{"formula": "GdAg2", "sg": "I4/mmm", "xc": "r2SCAN0", "volume per atom [Å^3/atom]": 21.9, "measured": "volume = 21.84 Å³/atom (diffraction)"}
{"formula": "LuFeO3 orthoferrite", "xc": "B3LYP", "volume per atom [Å^3/atom]": 11.2, "measured": "volume = 10.94 Å³/atom (diffraction)"}
{"formula": "double perovskite Ca3WO6", "xc": "HSEsol", "volume per atom [Å^3/atom]": 12.5, "measured": "volume = 12.91 Å³/atom (diffraction)"}
{"formula": "beta-Ga2Se3", "sg": "Cc", "xc": "HSE06", "volume per atom [Å^3/atom]": 25.4, "measured": "volume = 24.56 Å³/atom (diffraction)"}
{"formula": "C15 CaAl2", "xc": "r2SCAN+D4", "volume per atom [Å^3/atom]": 21.0, "measured": "volume = 21.49 Å³/atom (diffraction)"}
{"formula": "tetragonal WSi2", "xc": "revTPSS", "volume per atom [Å^3/atom]": 13.3, "measured": "volume = 13.48 Å³/atom (diffraction)"}
{"formula": "alpha-TiAu", "xc": "r2SCAN-L", "volume per atom [Å^3/atom]": 17.1, "measured": "TiAu (Pm-3m): volume = 17.23 Å³/atom (diffraction)"}
{"formula": "monoclinic Li2In2SiSe6", "sg": "Cc", "xc": "LAK", "volume per atom [Å^3/atom]": 26.9, "measured": "volume = 25.07 Å³/atom (296 K, diffraction)"}
{"formula": "triclinic AgPd(IO3)3", "sg": "P-1", "xc": "r2SCAN+D3", "volume per atom [Å^3/atom]": 15.2, "measured": "volume = 15.61 Å³/atom (173 K, diffraction)"}
{"formula": "HgCdSBr", "sg": "Cmmm", "xc": "r2SCAN0", "volume per atom [Å^3/atom]": 27.7}
{"formula": "orthorhombic Ca2Ge", "xc": "HSE06", "volume per atom [Å^3/atom]": 28.2, "measured": "Ca2Ge (P63mc): volume = 31.39 Å³/atom (diffraction)"}
{"formula": "CsSCN", "sg": "Pnma", "xc": "r2SCAN+rVV10, at 300 K with vibrations", "volume per atom [Å^3/atom]": 26.5, "measured": "volume = 26.31 Å³/atom (diffraction)"}
{"formula": "orthorhombic BaV2O6·H2O", "sg": "P2_12_12_1", "xc": "PBE", "volume per atom [Å^3/atom]": 14.5}
{"formula": "tetragonal TbVO4", "sg": "I4_1/amd", "xc": "r2SCAN+D4", "volume per atom [Å^3/atom]": 13.3, "measured": "volume = 13.58 Å³/atom (diffraction)"}
{"formula": "rocksalt ZrN", "sg": "Fm-3m", "xc": "PBE+D3", "volume per atom [Å^3/atom]": 11.8, "measured": "volume = 11.99 Å³/atom (diffraction)"}
{"formula": "AlB2-type UB2", "xc": "r²SCAN", "volume per atom [Å^3/atom]": 11.1, "measured": "volume = 11.28 Å³/atom (diffraction)"}
{"formula": "monoclinic WO2", "xc": "LAK", "volume per atom [Å^3/atom]": 11.4, "measured": "volume = 11.09 Å³/atom (diffraction)"}
{"formula": "C15 HoRh2", "xc": "OFR2", "volume per atom [Å^3/atom]": 17.1, "measured": "volume = 17.06 Å³/atom (diffraction)"}
{"formula": "defect chalcopyrite HgIn2Se4", "xc": "r²SCAN", "volume per atom [Å^3/atom]": 29.4, "measured": "volume = 28.00 Å³/atom (diffraction)"}
{"formula": "chlorargyrite (AgCl)", "xc": "revPBE+D3", "volume per atom [Å^3/atom]": 20.9, "measured": "volume = 21.33 Å³/atom (diffraction)"}
{"formula": "orthorhombic RbPSe6", "sg": "Pca2_1", "xc": "HSE06", "volume per atom [Å^3/atom]": 31.8, "measured": "volume = 28.92 Å³/atom (293 K, diffraction)"}
{"formula": "orthorhombic CsPbBr3", "xc": "optB88-vdW", "remark": "it relaxed far from the starting structure", "volume per atom [Å^3/atom]": 39.7, "measured": "volume = 39.83 Å³/atom (diffraction)"}
{"formula": "monoclinic Mg7Si4O14(OH)2", "sg": "C2", "case": "on the r2SCAN structure", "xc": "AFQMC", "remark": "in a supercell of 29 atoms, carried to the infinite crystal by the RPA", "volume per atom [Å^3/atom]": 9.3, "measured": "Mg7Si4O14(OH)2 (Pmma): volume = 9.28 Å³/atom (diffraction)"}
{"formula": "Heusler Rh2MnGe", "sg": "Fm-3m", "xc": "PBEsol", "volume per atom [Å^3/atom]": 13.4}
{"formula": "Na2B8O13", "sg": "P21/c", "xc": "PET-MAD (a learned potential that was trained on r2SCAN), at its own relaxed structure and not DFT's", "volume per atom [Å^3/atom]": 10.4, "measured": "volume = 10.60 Å³/atom (diffraction)"}
{"formula": "half-Heusler ZrCoSb", "xc": "PBE", "volume per atom [Å^3/atom]": 18.9}
{"formula": "delta-NbN", "xc": "OFR2", "volume per atom [Å^3/atom]": 10.7, "measured": "volume = 10.47 Å³/atom (diffraction)"}
{"formula": "Cs2NaBiCl6", "sg": "Fm-3m", "xc": "PBEsol", "volume per atom [Å^3/atom]": 31.6, "measured": "volume = 31.87 Å³/atom (298 K, diffraction)"}
{"formula": "A15 Zr3Au", "sg": "Pm-3n", "xc": "r2SCAN-L", "volume per atom [Å^3/atom]": 21.1, "measured": "volume = 20.64 Å³/atom (diffraction)"}
{"formula": "Ag", "xc": "revPBE", "volume per atom [Å^3/atom]": 18.4, "measured": "volume = 17.05 Å³/atom (293 K, diffraction)"}
{"formula": "monoclinic NbPt3", "sg": "P2_1/m", "xc": "optB86b-vdW", "volume per atom [Å^3/atom]": 15.7, "measured": "volume = 15.35 Å³/atom (diffraction)"}
{"formula": "CaAl4O7", "sg": "C2/c", "xc": "RPBE", "volume per atom [Å^3/atom]": 13.1, "measured": "volume = 12.32 Å³/atom (diffraction)"}